Calculated properties

With r2SCAN meta-GGA, we obtain for tetragonal CoNiIn12 (I4/mmm) (under biaxial strain of -1.5% in the (110) plane) a lattice strain perpendicular to the (110) planes of 1.337 %.
Calculations on tetragonal TiMnCo2 (P4/mmm) with DFT (PBEsol) yield a net magnetic moment μ of 1.2 μ_B/atom.
Calculations on monoclinic Sr2CaB2Se6 (C2/m) with r2SCAN meta-GGA yield a calculated VBM–CBM gap of 1.7 eV.
Calculations on trigonal NbMn8Co3 (P3m1) with r2SCAN meta-GGA (remark: doubtful) yield a N(E) within ~0.4 eV of E_F of 0.793 states/eV per atom, a degree of spin polarisation around E_F of -10.02 % and a largest atomic spin magnetic moment of 3.309 Bohr magnetons.
Calculations on orthorhombic ordered Sc0.2Al0.8N (Immm) ((001) plane strained biaxially by -3.6%, remaining dimensions unchanged) with DFT (PBEsol) yield a hole effective mass (harmonic mean over directions) of 0.521 mₑ, a median optical transition energy E_med of 8.619 eV and an average in-plane normal stress (+ tensile, − compressive) of -26.93 GPa.
With r2SCAN meta-GGA, we obtain for orthorhombic ordered Cd0.5Zn0.5Te (Amm2) a unit-cell parameter a of 5.638 angstrom, a b-axis length of 5.731 angstrom, a unit cell dimension c of 6.918 angstrom, a density ρ of 6.434 g cm⁻³ and a mean nearest-neighbour distance of 2.741 angstrom.
Calculations on hexagonal TlRbLa2O4 (P-6m2) with r2SCAN meta-GGA yield an average volume per atom of 19 A^3/atom.
When unstrained TaCo2Al (Fm-3m) is measured, the saturation moment per atom is 0.375 μB. Calculations on L21 TaCo2Al (under biaxial strain of -2% in the (110) plane) with r2SCAN+SOC yield a net magnetic moment μ of 0.5 μ_B/atom.
Calculations on hexagonal MnSe (P63/mmc) (90° spiral magnetic order) with DFT-LDA yield a N(E) within ~0.4 eV of E_F of 0.939 states/eV per atom, a largest atomic spin magnetic moment of 2.878 Bohr magnetons and an energy relative to the solution from a ferromagnetic initial guess of -28.67 meV per Mn atom.
With HSE06+D3, we obtain for LaF2I (R-3m) (-1.5% biaxial strain in the (0001) plane) a calculated lowest direct bandgap of 4.660 eV.
Calculations on trigonal Hf2Sn3S4Se6 (P3m1) with r2SCAN+D3(BJ) yield a hole effective mass (harmonic mean over directions) of 0.299 mₑ.
With r2SCAN meta-GGA, we obtain for tetragonal Ti2MnIr2NiAl2 (P-4m2) an enthalpy of formation of -0.8 eV/atom.
With mBEEF, we obtain for CAl4F6O (R3m) (remark: doubtful) an electron band mass of 2.31 mₑ.
With PET-OMat-S (machine-learned potential), we obtain for orthorhombic Fe5Sn (Cmmm) a polycrystalline shear modulus in the Voigt-Reuss-Hill approximation of 61.26 GPa, an E_Hill of 156.7 GPa, a VRH Poisson's ratio of 0.279, a longitudinal acoustic velocity (polycrystalline average) of 4.875 km/s, a shear sound speed (polycrystalline) of 2.700 km/s and a Debye temperature (elastic) of 379.8 K.
With r2SCAN meta-GGA, we obtain for tetragonal BeMg4Se5 (I-4) an average volume per atom of 24 A^3/atom.
Calculations on trigonal ordered PtS0.2Se0.8Te (P3m1) (under biaxial strain of +0.5% in the (0001) plane) with rSCAN yield a calculated VBM–CBM gap of 0.0 eV.
With r2SCAN+SOC, we obtain for hexagonal Sc3Ir2Hg3 (P-62m) (using the Sc3Ir2Ag3 cell parameters) a N(E) within ~0.2 eV of E_F of 0.550 states/eV per atom.
Calculations on orthorhombic ordered Cd0.2Hg0.6Zn0.2Se (Imm2) with PBE0 yield a calculated lowest direct bandgap of 1.063 eV.
With HSE06 hybrid DFT, we obtain for tetragonal Rh8Ag (I4/mmm) a calculated VBM–CBM gap of 0.0 eV.
Calculations on ZrPt2S6 (C2/m) (-1.5% uniaxial strain along [010]) with HSE06+D3 yield a calculated lowest direct bandgap of 1.950 eV, a strain-induced change in total energy of 2.524 meV/atom and a stress along the uniaxial loading direction (positive for tension) of -2.596 GPa.
Calculations on monoclinic PdNb2S6 (C2/m) (external pressure of 2 GPa) with r2SCAN+D3(BJ) yield an average volume per atom of 18 A^3/atom.
Calculations on Ti2Pt2InSb (I-42d) with DFT (PBEsol) yield a hole effective mass (harmonic mean over directions) of 0.787 mₑ.
With r2SCAN+D3(BJ), we obtain for trigonal AsS2 (P-3m1) a N(E) within ~0.2 eV of E_F of 0.433 states/eV per atom and a mean Fermi velocity ⟨v_F⟩ of 5.052 10⁵ m/s.
Calculations on Ti3SeTe5 (P3m1) (+3% shear strain between [1-100] and [11-20]) with HSE06+D3(BJ) yield a N(E) within ~0.2 eV of E_F of 0.242 states/eV per atom.
With SCAN+rVV10, we obtain for cubic MoGa6 (Fm-3m) an average volume per atom of 17 A^3/atom.
Calculations on FeAu (R-3m) with r2SCAN meta-GGA yield a density ρ of 13.86 g cm⁻³, a mean nearest-neighbour distance of 2.761 angstrom, a unit-cell parameter a of 2.793 angstrom, a unit cell dimension c of 13.45 angstrom and a minimum Au–neighbor distance d_min of 2.761 angstrom.
With HSE06+BSE, we obtain for orthorhombic CIP (Pmmn) an exciton binding energy (lowest direct state) of 2.311 eV and an optical gap (lowest bright exciton) of 3.187 eV.
With DFT (PBEsol), we obtain for Mg3CdTi4N8 (P1) a hole effective mass (harmonic mean over directions) of 0.928 mₑ.
With EAM (force field), we obtain for rhombohedral Pt3Cu4 (R3m) a bulk modulus of 166 GPa.
Calculations on rhombohedral CdNiC2O6 (R-3) with r2SCAN meta-GGA yield an enthalpy of formation of -1.5 eV/atom.
With r2SCAN+rVV10, we obtain for monoclinic C4H4O2 (P21) (under biaxial strain of +3% in the (001) plane) a calculated VBM–CBM gap of 3.9 eV.
With r2SCAN meta-GGA, we obtain for orthorhombic PbMgF4 (Cmcm) an average volume per atom of 13 A^3/atom.